Simulation summary

PBE predicts that rhombohedral Sn2SSe [R-3m] has a volume of 26.3 Å³/atom.

PBE gives cubic NiSi [F-43m] a volume of 17.1 Å³/atom. As measured, NiSi (Pnma) has a volume of 12.15 Å³/atom (diffraction).

PBEsol gives orthorhombic Ti2Nb2CN3 [Pmmm] a volume of 10.1 Å³/atom.

PBEsol gives GeSi3 [P-6m2] (+1.5% biaxial strain in the (11-20) plane) a volume of 21.2 Å³/atom.

r2SCAN predicts that hexagonal Zn2SSe [P-6m2] (external pressure of 4 GPa) has a volume of 17.0 Å³/atom.

PBE gives tetragonal Pr4MnOs [I-4m2] a volume of 28.8 Å³/atom.

revPBE predicts that orthorhombic VW [Cmmm] ((001) plane strained biaxially by -1%) has a volume of 14.9 Å³/atom.

CHGNet 0.3.0 (machine-learned potential) predicts that tetragonal WAs [I4_1md] has a volume of 16.5 Å³/atom.